First-principles data

With r2SCAN, we obtain for Na2Hf3N4 (R-3m) a bulk modulus K of 94 GPa. Calculations on Cu2BeSiTe4 (I-4) with r2SCAN+rVV10 yield an E_form of -0.19 eV/atom. Calculations on Ti2AlSi3 (Amm2) with r2SCAN yield an E_form of -0.55 eV/atom. With r2SCAN, we obtain for Be9C3N2 (I-4m2) an E_form of -0.55 eV/atom. With HSE06, we obtain for KCdAs (P4/nmm) a calculated band gap of 0.83 eV. Calculations on a NaNbMo2S6(0001) slab (P-3) (against: TiO2) with r2SCAN+rVV10 yield a semi-local DFT ionization potential (IP) of 5.64 eV and an electron affinity (semilocal DFT) of 4.94 eV. With r2SCAN+U+rVV10, we obtain for Zn2Mo3O8 (P63mc) a calculated minimum direct band gap of 2.39 eV. Experiment gives it a smallest direct gap of 1.9 eV (single crystal, photoelectrochemical photocurrent spectrum). With PBEsol, we obtain for Ca2NiRu2 (R-3m) an E_form of 0.17 eV/atom. With r2SCAN, we obtain for HfGa2Al (P4/mmm) a mean atomic volume of 16.7 Å3/atom. Calculations on magnesium chromate (R-3c) with r2SCAN yield an E_form of -2.25 eV/atom. In experiments on MgCrO4 (phase not stated), the formation enthalpy is -318.3 kcal/mol. Calculations on NdAgCl4 (P3) with r2SCAN+rVV10 yield an E_form of -2.05 eV/atom. Calculations on La3Ni2RhZn3 (P-62m) with r2SCAN yield a calculated band gap of 0.00 eV. Calculations on SrNiIn4 (Cmcm) with r2SCAN yield an E_form of -0.40 eV/atom. Calculations on CoGeTeO6 (P42nm) (gap: HSE06, wavelength: 589, thickness: 500) with an independent-particle absorption spectrum (r2SCAN+U, shifted to HSE06's gap) yield a calculated offset of the absorption edge above Eg of 1.07 eV, a refractive index at 589 nm of 2.14 and a birefringence at 589 nm of 0.091. Calculations on the (12-31) surface of Sr3Ga3Ge2SbO14 (P321) with r2SCAN yield a surface formation energy of 1.28 J/m^2. With r2SCAN, we obtain for WFeAl2Si2 (F222) a mean atomic volume of 13.2 Å3/atom. With r2SCAN, we obtain for Y4ThN5 (I4/m) a surface energy γ of the lowest-energy face in its most stable termination of 1.13 J/m^2 and a Φ (lowest-energy face, lowest-energy termination) of 1.61 eV. With r2SCAN, we obtain for Ta35MoN18 (Cm) an E_form of -1.01 eV/atom. With HSE06, we obtain for K8HC13O(OH)7 (P-1) a calculated band gap of 0.21 eV. With r2SCAN, we obtain for Ca14Ac7P6NI28 (P3) a calculated band gap of 2.47 eV. Calculations on 3R-copper gallium oxide with HSE06 yield a calculated band gap of 2.43 eV. Measurements on CuGaO2 (R-3m) find a band gap of 2.55 eV (powder, optical absorption). Calculations on Sr4CeO6 (R-3c) with r2SCAN yield a mean atomic volume of 16.8 Å3/atom. Calculations on a LiBaTeF(102) slab (P4/nmm) (against: InP) with r2SCAN+rVV10 yield a semi-local DFT ionization potential (IP) of 4.55 eV and an electron affinity (semilocal DFT) of 1.51 eV. Calculations on Li2Ni31O32 (R-3m) with r2SCAN yield a total magnetic moment per atom of 0.03 μB/atom. With r2SCAN+rVV10, we obtain for BaIrAl (P4/nmm) a bulk modulus K of 29 GPa. Calculations on MnIn17Ga18As35Se (Pm) with r2SCAN+rVV10 yield an E_form of -0.39 eV/atom. Calculations on ErHfN2 (Fd-3m) with r2SCAN yield a bulk modulus K of 234 GPa. With r2SCAN, we obtain for AgPaO3 (R-3c) an E_form of -2.73 eV/atom. Calculations on LaNiGe (P4/nmm) with r2SCAN yield a total magnetic moment per atom of 0.00 μB/atom. Calculations on Pd3S8 (R-3) with r2SCAN+rVV10 yield a ρ_calc of 4.82 g cm⁻³, an E_hull (compound itself excluded from the hull) of 34 meV per atom, an atomization energy per atom of 3.70 eV/atom and a density of states at the Fermi level of 0.39 per eV per atom. With r2SCAN, we obtain for YThO3I (P-3m1) a ρ_calc of 7.01 g cm⁻³, an E_hull (compound itself excluded from the hull) of 45 meV per atom and an atomization energy per atom of 6.86 eV/atom. With r2SCAN+rVV10, we obtain for LiAc3GeTe3 (I4132) a mean atomic volume of 35.3 Å3/atom.